Crystal & Symmetry & Case & Functional & Remark & Heat of formation [eV atom⁻¹] & measured \\
\hline
orthorhombic In$_{4}$GaSbAs$_{4}$ & Imm2 & - & PBEsol+D3(BJ) & - & -0.14 & - \\
tetragonal potassium hydrogen difluoride & - & - & DFT-LDA & doubtful: it includes the strain energy of another functional's geometry & -2.54 & formation enthalpy = -927.8 kJ/mol (298.15 K, evaluated thermochemical table) \\
LaOH & P4/nmm & - & vdW-DF-cx & doubtful: it includes the strain energy of another functional's geometry & -2.36 & - \\
rhombohedral GeSb$_{2}$S$_{2}$Te$_{2}$ & R3m & 2D sheet, 1 layer & rev-vdW-DF2 & - & -0.12 & - \\
Al$_{3}$In$_{3}$Se$_{4}$S$_{2}$ & - & 2D sheet & r2SCAN meta-GGA & - & -0.79 & - \\
GeSiN2O & Cm & - & DFT (PBEsol) & doubtful: it includes the strain energy of another functional's geometry & -1.17 & - \\
Pt2SSeTe2 & P3m1 & - & DFT-LDA & doubtful: it includes the strain energy of another functional's geometry & -0.39 & - \\
monoclinic Pb$_{2}$Bi$_{2}$Fe$_{2}$ZrTiO$_{12}$ & C2 & - & DFT (PBEsol) & not the ground state & -1.84 & - \\
monoclinic NiCu$_{5}$ & C2/m & - & DFT-LDA & doubtful: it includes the strain energy of another functional's geometry & 0.05 & - \\
tetragonal ordered Sn$_{0.5}$Ge$_{1.5}$Pb & I$\bar{4}$m2 & - & DFT-LDA & doubtful: it includes the strain energy of another functional's geometry & 0.22 & - \\
orthorhombic PbTa$_{3}$C$_{2}$Ge$_{2}$ & Cmm2 & - & DFT (PBE) & - & 0.48 & - \\
trigonal GeSi$_{3}$C$_{3}$Sn & P3m1 & - & r²SCAN+SOC & doubtful: it includes the strain energy of another functional's geometry & 0.30 & - \\
NaHg2 & P6/mmm & - & r²SCAN+D4+SOC & doubtful: it includes the strain energy of another functional's geometry & -0.28 & formation enthalpy = -76.4 kJ/mol, or -0.264 eV/atom (298 K) \\
trigonal ordered HgS$_{0.5}$Se$_{0.5}$ & P3m1 & - & PBE+D4 & doubtful: it includes the strain energy of another functional's geometry & -0.18 & - \\
Ta3Sb & Pm-3n & - & DFT (PBE) & - & -0.09 & - \\
alpha-tantalum hemicarbide & P$\bar{3}$m1 & - & SCAN & doubtful: it includes the strain energy of another functional's geometry & -0.65 & formation enthalpy = -197.6 kJ/mol (α, hexagonal, 298 K) \\
orthorhombic PbSn$_{3}$O$_{4}$ & Amm2 & - & LAK & doubtful: it includes the strain energy of another functional's geometry & -1.47 & - \\
PtTe2 & P-3m1 & - & PET-MAD-S 1.6 (machine-learned potential) & doubtful: it relaxed to a cell whose proportions differ from the given one's by over 8% & -0.46 & formation enthalpy = -14 kcal/mol (298 K) \\
orthorhombic Pd$_{5}$PtGe$_{3}$ & Amm2 & - & DFT (PBEsol) & doubtful: it includes the strain energy of another functional's geometry & -0.55 & - \\
cubic Ta$_{12}$Ga$_{3}$Ge & Fm$\bar{3}$ & - & MACE-MPA-0 (machine-learned potential) & - & -0.16 & - \\
Pd3PtGe4 & Pm & - & SevenNet-l3i5 (machine-learned potential) & - & -0.47 & - \\
monoclinic NiPt$_{3}$Si$_{4}$ & Pm & - & r²SCAN+rVV10 & doubtful: it includes the strain energy of another functional's geometry & -0.65 & - \\
monoclinic FePTe$_{3}$ & C2/m & 2D sheet, 1 layer & optB88-vdW & doubtful: it includes the strain energy of another functional's geometry & 0.24 & - \\
trigonal InGaSeTe & P3m1 & - & DFT-LDA & doubtful: it includes the strain energy of another functional's geometry & -0.37 & - \\